formula  space group  case  theory  calculated band gap [eV]  observed
WReSe4  Cm  sheet, 2 layers  r²SCAN  0.00  -
ordered In0.75Al0.25Sb  Pmm2  -  LAK  0.45  -
(100)-oriented polar orthorhombic HfO2 surface  Pca21  5.2 Å film  PBE  4.10  bulk HfO2 (phase not stated): band gap 5.93 eV
wurtzite SiC  -  -  HSE06@PBE  3.20  band gap 3.33 eV (2H, indirect)
galena (PbS)  -  -  PW91  0.29  band gap 0.42 eV (300 K)
HfGeTe4  Cmc21  -  r²SCAN  0.64  optical gap 0.6 eV (assuming an indirect gap, at room temperature, from a Tauc plot of absorption)
(101)-oriented YOCl surface  P4/nmm  13.2 Å film  HSE06@PBE  5.73  -
(100)-oriented LiTaO3 surface  Cmcm  6.6 Å film  LDA  4.15  bulk LiTaO3 (R3c): band gap 4.7 eV